With HSE06@PBE, we obtain for GaAlN2 (P3m1) (+2% biaxial strain in the (0001) plane) a calculated VBM–CBM gap of 3.91 eV. With DFT-LDA, we obtain for orthorhombic HfTa2C3 (Immm, #71) ((001)-plane biaxial strain: -0.5%) a calculated VBM–CBM gap of 0.00 eV. Calculations on trigonal CaMg2Sb2 (P-3m1, #164) (uniaxial strain ∥ [11-20]: -1%) with GW (G0W0@LDA) yield a calculated VBM–CBM gap of 1.44 eV. Calculations on tetragonal Ga2AlAs2Bi (I-4m2, #119) (at the lattice parameters of Ga2AlAs2Sb) with HSE yield a calculated VBM–CBM gap of 0.29 eV. Calculations on trigonal InAl2Sb3 (P3m1, #156) with B3PW91 yield a calculated VBM–CBM gap of 1.78 eV. Calculations on cubic Fe4C (Pm-3m, #221) (at the lattice parameters of Fe4N) with GGA-PBE yield a calculated VBM–CBM gap of 0.00 eV. In the lab, unstrained BaZr0.5Sn0.5O3 (alloy, Pm-3m) shows a band gap of 4.2 eV (UV-vis diffuse reflectance at room temperature). Calculations on tetragonal Ba2ZrSnO6 (P4/mmm, #123) (under biaxial strain of +2.4% in the (110) plane, other dimensions fixed) with HSE06@PBE yield a calculated VBM–CBM gap of 4.63 eV. Calculations on trigonal ZnSiN2 (P3m1, #156) ((0001)-plane biaxial strain: +1.2%) with r²SCAN yield a calculated VBM–CBM gap of 0.88 eV. Calculations on orthorhombic YHfCoNi (Pmc21, #26) (uniaxial strain ∥ [100]: +0.8%) with SCAN yield a calculated VBM–CBM gap of 0.00 eV. Calculations on Fe2GaN3 (Imm2) (+2.4% biaxial strain in the (100) plane) with r²SCAN yield a calculated VBM–CBM gap of 0.00 eV. In experiments on unstrained Fe (phase not stated), the band gap is 0 eV (a metal, no gap). With GGA-PBE, we obtain for ε-Fe (strained +2.25% in shear between [1-100] and [11-20]) a calculated VBM–CBM gap of 0.00 eV. Measurements on WSSe (P3m1) find an optical gap of 1.89 eV (film, 1 layer, 4 K, reflectance contrast and photoluminescence). Calculations on monoclinic WSSe (Cm, #8) (uniaxial strain ∥ [010]: +3%) with HSE06@PBE yield a calculated VBM–CBM gap of 1.30 eV. With GGA-PBEsol, we obtain for monoclinic Ag3AuIn4N4I4 (C2, #5) (remark: doubtful: so small a gap may close between the k-points) a calculated VBM–CBM gap of 0.04 eV. With HSE, we obtain for trigonal CdHgSTe (P3m1, #156) (uniaxial strain ∥ [0001]: +2.4%) a calculated VBM–CBM gap of 0.25 eV. Measurements on Si0.5Ge0.5 (alloy, amorphous) find an optical gap of 1.43 eV (film, hydrogenated a-Si,Ge:H, about 50 at.% Ge, magnetron sputtered, Tauc plot). Calculations on orthorhombic ordered Si0.5Ge0.5 (Pmma, #51) ((100)-plane biaxial strain: +1.2%) with GW (G0W0@PBE) yield a calculated VBM–CBM gap of 0.70 eV. Calculations on trigonal Mg4GeSiO8 (P3m1, #156) ((0001)-plane biaxial strain: +3%) with MS2 yield a calculated VBM–CBM gap of 3.94 eV. With optB88-vdW, we obtain for monoclinic ordered WSe0.75Te1.25 (Pm, #6) ((001)-plane biaxial strain: +1.5%) a calculated VBM–CBM gap of 0.00 eV. Calculations on monoclinic Pd2AuAg (C2/m, #12) (pressurized to 10 GPa) with GGA-PBEsol yield a calculated VBM–CBM gap of 0.00 eV. With HSE, we obtain for monoclinic Cd4SnS6 (Cc, #9) a calculated VBM–CBM gap of 2.24 eV. With r²SCAN, we obtain for monoclinic PdCu5Sn2 (Pm, #6) (uniaxial strain ∥ [100]: +1%) a calculated VBM–CBM gap of 0.00 eV. Calculations on rhombohedral InAsNi2O6 (R3, #146) with GGA-PBE yield a calculated VBM–CBM gap of 0.37 eV. In experiments on unstrained ZnS (8H, P63mc), the band gap is 3.83 eV. Calculations on 8H-ZnS (P63mc) (-3% biaxial strain in the (0001) plane) with HSE06@PBE yield a calculated VBM–CBM gap of 3.21 eV. With HSEsol, we obtain for Cd3SnTe4 (R3m) (on the lattice of SnGe3Te4) a calculated VBM–CBM gap of 0.00 eV. With HSE06@PBE, we obtain for CsKHfF6 (P3m1) (+1.2% biaxial strain in the (0001) plane) a calculated VBM–CBM gap of 9.46 eV. With GGA-PBE, we obtain for NaS (Pm-3m) (at 6 GPa) a calculated VBM–CBM gap of 0.00 eV. Calculations on a sheet of Pt2SSe3 with GGA-PBEsol yield a calculated VBM–CBM gap of 1.39 eV. With GW (G0W0@PBE), we obtain for rhombohedral B2NP (R3m, #160) a calculated VBM–CBM gap of 1.22 eV. With GGA-PBE, we obtain for monoclinic GaAl5Sb3As3 (Pm, #6) (uniaxial strain ∥ [001]: +1.5%) a calculated VBM–CBM gap of 0.56 eV. Measurements on AlSb (F-43m) find a band gap of 1.65 eV (300 K). With HSE, we obtain for wurtzite AlSb a calculated VBM–CBM gap of 1.50 eV. Calculations on orthorhombic Hf2ZrS6 (Immm, #71) with r²SCAN yield a calculated VBM–CBM gap of 0.00 eV. In experiments on MgZn2O3 (alloy, P63mc), the band gap is 3.99 eV (film, optical transmission). With r²SCAN, we obtain for MgZn2O3 (P3m1) a calculated VBM–CBM gap of 1.77 eV. As measured, unstrained ScN (Fm-3m) has a band gap of 0.9 eV. Calculations on hexagonal ScN (P63/mmc, #194) ((0001)-plane biaxial strain: -0.75%) with PBE0 yield a calculated VBM–CBM gap of 2.11 eV.